First-principles data

Within rev-vdW-DF2, PbSn₄SeTe₄ in I4/mmm is found to have a volume of 32.9 Å^3/atom.
hcp Cd in P6₃/mmc (uniaxially strained by -1.5% along [112̄0]) was studied in MACE-MPA-0 (machine-learned potential), where its volume equals 23.0 Å^3/atom. When unstrained Cd (P63/mmc) is measured, the volume is 21.59 Å³/atom (diffraction).
Within r2SCAN+D3(BJ)-ATM, CsSnBr₃ in R3̄c is found to have a volume of 38.7 Å^3/atom.
Ca₂CuSi in Fm3̄m was studied in vdW-DF-cx, where its volume equals 21.8 Å^3/atom.
BeMg₂O₃ in Imm2 was studied in mBEEF, where its volume equals 10.0 Å^3/atom.
ordered Si₀.₇₅Ge₀.₂₅O₂ in Pmmm was studied in PBEsol+U, where its volume equals 8.2 Å^3/atom.
Within GGA-PBEsol, CaYIr₄ in F4̄3m ((001) plane strained biaxially by +3%) is found to have a volume of 18.0 Å^3/atom.
Within PET-OMat-S+D3(BJ) (machine-learned potential), K₂ThCu₂S₄ in C2/m (under an applied pressure of 3 GPa) is found to have a volume of 20.9 Å^3/atom.
BaAs₂Sb in C2/m was studied in LDA, where its volume equals 28.6 Å^3/atom.
Within r²SCAN, Cs₄H₄Se₃S in Cm is found to have a volume of 33.6 Å^3/atom.
Cs₂MgPbTe₄ in I4̄2m was studied in LDA+SOC, where its volume equals 36.2 Å^3/atom.
Within GGA-PBEsol, MgSmZn in P-62m is found to have a volume of 23.8 Å^3/atom.
Within N12, Ti₂BC in Amm2 is found to have a volume of 9.5 Å^3/atom.
Ga₄BAs₅ in I4̄m2 was studied in GFN1-xTB (tight binding), where its volume equals 21.6 Å^3/atom.
Within LDA, RbSrCO3F in P-6m2 is found to have a volume of 15.5 Å^3/atom. Experimentally, it has a volume of 16.65 Å³/atom (293 K, diffraction).
Within GGA-PBEsol, SnGe₇Si₄ in P1 (remark: doubtful: it relaxed to a cell whose proportions differ from the given one's by over 8%) is found to have a volume of 22.6 Å^3/atom.